Calculated properties

NiAs-type nickel monosulfide by DFT-PBE -> isotropic shear modulus 16.5 GPa, isotropic Young's modulus 47.6 GPa, isotropic Poisson's ratio 0.442, elastic constant C11 176 GPa, elastic constant C12 139 GPa, elastic constant C13 98.2 GPa
cadmium chromium selenide spinel by MS2 -> volume 22.3 Å³/atom; vs experiment: volume = 22.07 Å³/atom (diffraction)
scheelite-type BaMoO4 in I41/a by PBE+D3 (remark: the highest of several in any direction) -> LO phonon at Γ 888 cm⁻¹
M'-YTaO4 in P2/c by DFT-HSE06 -> calculated least direct gap 6.16 eV; vs experiment: YTaO4 (C2/c): band gap = 5.0 eV (transmittance)
alpha-zirconium by r2SCAN0 -> volume 23.7 Å³/atom; vs experiment: volume = 23.28 Å³/atom (diffraction)
312 MAX phase C2GeTi3 by RPBE (remark: without LO-TO splitting) -> top optical phonon 645 cm-1; vs experiment: highest zone-centre phonon = 664 cm⁻¹ (highest Raman-active mode, A1g, Raman spectroscopy)
K2SiO3 in P21/c by B3LYP (remark: it relaxed far from the starting structure) -> calculated least direct gap 5.56 eV
hexagonal AlSc2 in #194 by DFT-r2SCAN -> volume 21.3 Å³/atom
rutile nickel difluoride in #136 by vdW-DF2 -> energy of formation -2.07 eV/atom; vs experiment: formation enthalpy = -159.5 kcal/mol, or -2.306 eV/atom (298 K)
rocksalt zirconium mononitride in #225 by HSE06+D3 -> lattice constant a 4.516 Å; vs experiment: a = 4.56 Å (cubic, 298 K)
Ba2BiInSe5 in Cmc21 by PBE+D3 -> volume 29.9 Å³/atom; vs experiment: volume = 30.29 Å³/atom (293 K, diffraction)
cubic spinel germanium(IV) nitride by optB86b-vdW -> bulk modulus 222 GPa; vs experiment: bulk modulus = 322 GPa (laser ultrasonics)
tetragonal CoF2 (cobalt difluoride) in #136 by BLYP -> energy of formation -1.90 eV/atom; vs experiment: formation enthalpy = -692 kJ/mol (298 K, thermochemical tables)
corundum-type titanium sesquioxide by r2SCAN+U, Reuss's bound, as under hydrostatic pressure -> bulk modulus 174 GPa; vs experiment: bulk modulus = 208 GPa
Cs2CuCl4 in Pnma by PBE+D3 -> longitudinal speed of sound 2.32 km/s, transverse speed of sound 1.05 km/s, Debye temperature 107 K
monoclinic Cr2K3P3S12 in #14 by r2SCANh -> spin moment of Cr 2.79 μB
tetragonal CdI6Tl4 in #128 by BEEF-vdW -> volume 43.0 Å³/atom; vs experiment: volume = 37.16 Å³/atom (293 K, diffraction)
MnP-type nickel monosilicide by MS2 -> lattice constant a 5.115 Å, lattice constant b 3.350 Å, lattice constant c 5.522 Å; vs experiment: a = 5.182, b = 3.334, c = 5.619 Å (powder X-ray diffraction, on the paper's own axes)
ferroelectric sodium nitrite by PBE0 -> isotropic shear modulus 12.7 GPa, isotropic Young's modulus 32.8 GPa, isotropic Poisson's ratio 0.292, elastic constant C11 32.0 GPa, elastic constant C12 18.1 GPa, elastic constant C13 12.2 GPa
α-samarium by r2SCANh (remark: in its own antiferromagnetic order; 4f moments left out) -> net moment 0.00 μB/atom
hexagonal Ga3Ge2Nd3O10S3 in #190 by HSEsol (remark: 4f levels left out) -> calculated band gap 4.60 eV
B1 silver(I) bromide by revPBE -> energy of formation -0.31 eV/atom; vs experiment: formation enthalpy = -100.37 kJ/mol (298 K)
Y3Fe5O12 in Ia-3d, on the r2SCAN+U structure by B3LYP -> calculated band gap 3.28 eV; vs experiment: band gap = 3.0 eV
CaMn2O4 marokite by optB88-vdW -> longitudinal speed of sound 6.67 km/s, transverse speed of sound 3.88 km/s, Debye temperature 573 K